Computed values

hybrid DFT (HSE06) predicts that LiTlPdO4 (space group Imma, No. 74) has a calculated minimum vertical gap between the valence and conduction bands of 2.85 eV, a calculated band gap in the presence of spin-orbit coupling of 2.40 eV and a calculated minimum direct band gap with spin-orbit coupling of 2.84 eV.
hybrid DFT (HSE06) predicts that Sr2IrTaO6 (space group C2/m) has a calculated minimum vertical gap between the valence and conduction bands of 3.16 eV, a calculated band gap in the presence of spin-orbit coupling of 2.98 eV and a calculated minimum direct band gap with spin-orbit coupling of 3.06 eV.
hybrid DFT (HSE06) predicts that Rb3Cd2Cl4F3 (space group Imm2, No. 44) has a calculated minimum vertical gap between the valence and conduction bands of 5.12 eV and a calculated band gap in the presence of spin-orbit coupling of 4.80 eV.
hybrid DFT (HSE06) gives Cs2K2HgBi2 (space group R-3m, No. 166) a calculated minimum vertical gap between the valence and conduction bands of 1.02 eV, a calculated band gap in the presence of spin-orbit coupling of 0.51 eV and a calculated minimum direct band gap with spin-orbit coupling of 0.51 eV.
hybrid DFT (HSE06) gives Bi2AlS4I (space group C2/m, No. 12) a calculated minimum vertical gap between the valence and conduction bands of 2.28 eV, a calculated band gap in the presence of spin-orbit coupling of 1.55 eV and a calculated minimum direct band gap with spin-orbit coupling of 1.55 eV.
hybrid DFT (HSE06) gives CaPbCr2O8 (space group P-3m1, No. 164) a calculated minimum vertical gap between the valence and conduction bands of 3.84 eV, a calculated band gap in the presence of spin-orbit coupling of 3.39 eV and a calculated minimum direct band gap with spin-orbit coupling of 3.67 eV.
hybrid DFT (HSE06) gives BaLaCuTeS2 (space group Cmcm, No. 63) a calculated minimum vertical gap between the valence and conduction bands of 1.74 eV, a calculated band gap in the presence of spin-orbit coupling of 1.60 eV and a calculated minimum direct band gap with spin-orbit coupling of 1.66 eV.
hybrid DFT (HSE06) predicts that C10H18N8NiO2 (space group P-1, No. 2) has a calculated minimum vertical gap between the valence and conduction bands of 3.09 eV and a calculated band gap in the presence of spin-orbit coupling of 2.95 eV.
hybrid DFT (HSE06) gives Rb2KMnH6 (space group Fm-3m, No. 225) a calculated minimum vertical gap between the valence and conduction bands of 2.37 eV.
hybrid DFT (HSE06) gives RbLiHg2Cl6 (space group R-3) a calculated minimum vertical gap between the valence and conduction bands of 3.90 eV, a calculated band gap in the presence of spin-orbit coupling of 3.85 eV and a calculated minimum direct band gap with spin-orbit coupling of 3.86 eV.
hybrid DFT (HSE06) predicts that CuP2 (space group P21/c, No. 14) has a calculated minimum vertical gap between the valence and conduction bands of 1.56 eV and a calculated band gap in the presence of spin-orbit coupling of 1.53 eV. In the lab, CuP2 (P21/c) shows a band gap of 1.51 eV (optical absorption edge at room temperature).
hybrid DFT (HSE06) gives CsLiY2O4 (space group Cmcm, No. 63) a calculated minimum vertical gap between the valence and conduction bands of 5.14 eV and a calculated band gap in the presence of spin-orbit coupling of 5.11 eV.